LiLuNiPb (No. 216) ((001) in-plane biaxial strain of +1%) was studied in PBE0-1/3 (remark: doubtful: the k-points may have missed a band edge, or a crossing of bands), where its calculated smallest direct gap equals 1.485 eV. Within LDA, VMnAl2 (No. 123) (remark: doubtful) is found to have a Fermi velocity averaged over the Fermi surface of 3.069 10⁵ m/s. NbCo3NiAg (Cc) was studied in PBEsol, where its volume per atom equals 12 Å^3/atom. Within GLLB-SC, KAg3ZrSe2S2 (No. 35) ((001) in-plane biaxial strain of +3%) is found to have an electron band mass of 0.32 m_0. Within CAM-B3LYP, Y2ScAlO6 (No. 12) is found to have a calculated smallest direct gap of 9.130 eV. zinc metastannate (ZnSnO3) (No. 155) (in the ZnPbO3 lattice) was studied in r²SCAN, where its Voigt–Reuss–Hill shear modulus equals 37.67 GPa, its Young's modulus (Voigt–Reuss–Hill average) equals 101.8 GPa, its C11 equals 204.1 GPa, its C12 equals 103.5 GPa and its C13 equals 52.53 GPa. Within PBEsol, HfMo2Si2C5 (P3m1) is found to have a density of electronic states g(E) within roughly 0.2 eV on either side of the Fermi level of 0.224 states/eV per atom. wolframite-type nickel molybdate (No. 13) (ε_[010] = -0.8%, uniaxial) was studied in PBEsol, where its largest local spin magnetic moment μ_spin equals 1.453 Bohr magnetons, its total energy per atom referenced to zero strain equals 0.396 meV per atom and its uniaxial stress (+ tensile, − compressive) equals -1.393 GPa. Experiment gives unstrained NiMoO4 (C2/m) an ordered moment of 1.62 μB (for Ni, 1.5 K, neutron powder diffraction).